DFT results

crystal	symmetry	system	experiment	functional	remark	result
rhombohedral perovskite lanthanum gallium oxide	-	-	-	r²SCAN	-	frequency of the lowest Γ-point optical mode (negative values denote imaginary frequencies) 36.89 cm^-1
CaMg2Sb2	P-3m1	+1% biaxial strain in the (0001) plane	-	LDA	-	average electron effective mass 0.29 m_e
Br6Ca2Pb	C2/m	-1.2% biaxial strain in the (001) plane	-	r2SCAN+D3(BJ)	-	longest Br bond length in the first coordination shell 3.030 Å; strain along the (001) plane normal 1.230 %
cubic cadmium(II) selenide	F-43m	-	CdSe (P63mc): volume 28.05 Å³/atom (diffraction)	PET-MAD-S 1.6 (machine-learned potential)	-	volume 28.9 Å^3/atom
Hf2PdSi2	Immm	at 1.5 GPa	-	HSEsol	-	frequency of the lowest Γ-point optical mode (negative values denote imaginary frequencies) 125.2 cm^-1
RbAgPbF6	P312	-	-	PBEsol	without LO-TO splitting	top zone-centre optical mode 465 cm^-1
BaCaMgTe3	Cmcm	-3% biaxial strain in the (100) plane	-	LDA	-	calculated Eg^dir 1.363 eV
AlCTa2	Cm	-	AlCTa2 (211 MAX phase, P63/mmc): band gap 0 eV (a metal, no gap)	HSE03	-	calculated band gap Eg 0.00 eV
Au2Si5Sr2Zn	Amm2	+1% uniaxial strain along [100], other dimensions held	-	LDA	-	D(E) averaged from about 0.2 eV below to about 0.2 eV above EF 0.356 states/eV per atom; total energy per atom referenced to zero strain 0.661 meV/atom; uniaxial stress (tension positive) 1.169 GPa
AsGa2InN2	P3m1	-	-	SevenNet-l3i5 (machine-learned potential)	-	frequency of the lowest Γ-point optical mode (negative values denote imaginary frequencies) 56.10 cm^-1
Al2In3N8Sc3	P2/m	-	-	PET-OMat-S (machine-learned potential)	-	θD from the mean sound velocity 625.1 K
AgInTiZr	P4mm	-	-	rSCAN	doubtful: it includes the strain energy of another functional's geometry	E_f -0.14 eV per atom
S5Se3Sn3Ta	Pm	on the lattice of VSn3S5Se3	-	HSE06	-	D(E) averaged from about 0.4 eV below to about 0.4 eV above EF 0.139 states/eV per atom
Ca2NiPd	Fm-3m	on the lattice of Ca2PtPd	-	HSEsol	doubtful	magnetic moment per atom 0.07 μB per atom
Rb4IrO4	C2/m	-	-	HSE06	-	calculated band gap Eg 2.25 eV
Ga4Sb3P	P-43m	-1.5% uniaxial strain along [111]	-	PBEsol	-	calculated band gap Eg 0.00 eV
Ag2Ge2Si2As5P	P1	-	-	HSE06	-	calculated band gap Eg 0.00 eV
scheelite lanthanum orthoniobate	-	-	LaNbO4 (monoclinic, C2/c): density 5.906 g/cm³ (powder, X-ray density, XRD unit cell)	r²SCAN	-	a 5.406 Å; length of lattice vector c 11.62 Å; crystal density 5.782 g/cm^3; average nearest-neighbour interatomic distance 1.974 Å; shortest O–neighbor distance in the first coordination shell 1.867 Å; longest O bond length in the first coordination shell 1.867 Å
YSc2Al3N6	P-3m1	-	-	rMS-RPBEl	-	volume 10.6 Å^3/atom
I6In2RbY	R3	-	-	HSE06	-	calculated Eg^dir 2.901 eV
C4Mo2SiTi	P3m1	-	-	PBEsol+DMFT	-	largest persistent d-electron local moment in the paramagnet 0.086 μ_B; highest instantaneous on-site magnetic moment of the d electrons 1.734 μ_B; m*/m_band 1.081
In3GaSb4	Pmm2	-	-	PET-MAD-S 1.6 (machine-learned potential)	-	θD from the mean sound velocity 206.8 K
Hf3S2Se2Te2	P3m1	-1.5% biaxial strain in the (0001) plane	-	HSE06+D3(BJ)	-	calculated band gap Eg 0.00 eV
Cr2Mo6Ti3Zr	R3m	-	-	HSE06	-	volume 16.1 Å^3/atom
CaO5PbZr	P-1	-	-	SevenNet-l3i5 (machine-learned potential)	-	GH 43.65 GPa; VRH-averaged elastic modulus E 116.7 GPa; highest Γ-point phonon frequency of the simulation cell 675.7 cm^-1; Poisson's ratio νH in the Hill approximation 0.336; aggregate compressional wave velocity VP 5.464 km/s; transverse sound velocity vt of the polycrystalline aggregate 2.714 km/s
BaInMgPt2	I-4m2	on the lattice of BaMgPt2Al	-	SCAN	-	calculated band gap Eg 0.00 eV
MoTi2	C2/m	-	-	r²SCAN	-	a 4.539 Å; b lattice parameter 4.560 Å; length of lattice vector c 5.110 Å; crystal density 6.472 g/cm^3; average nearest-neighbour interatomic distance 2.543 Å; interaxial angle β in the conventional cell 111.6 °
HfAuSn	F-43m	-	-	SCAN	-	E_f -0.45 eV per atom
AlAsB2P2	I-4m2	+2% biaxial strain in the (001) plane	-	AM05	-	calculated Eg^dir 0.539 eV
CsO8RbS2Sr	R3m	-	-	SevenNet-l3i5 (machine-learned potential)	-	frequency of the lowest Γ-point optical mode (negative values denote imaginary frequencies) -47.60 cm^-1
GaPSr	P3m1	-	-	PET-OMAD-S (machine-learned potential)	-	volume 23.5 Å^3/atom
AsHMg2	R-3m	-	-	PET-OMat-S (machine-learned potential)	doubtful: the cell is unstable against strain in DFT	C11 79.71 GPa; C12 67.19 GPa; C13 47.45 GPa; C33 48.16 GPa; C44 50.26 GPa